Benchmark for PuNi3 (R-3m)

Lattice constant c. Calculations give 23.9 Å with PBEsol. Measurements give 24.35 Å (PuNi3 type).

Lattice constant a. Calculations give 4.856 Å with PBEsol. In the lab it is 5 Å (PuNi3 type).

Volume. Calculations give 14.04 Å³/atom with r2SCAN, 13.56 Å³/atom with PBEsol and 14.31 Å³/atom with SevenNet-l3i5 (machine-learned potential). In the lab it is 14.64 Å³/atom (diffraction).

Density. Calculations give 12.43 g/cm³ with r2SCAN and 12.86 g/cm³ with PBEsol. In the lab it is 11.8 g/cm³ (PuNi3 type, rhombohedral, X-ray).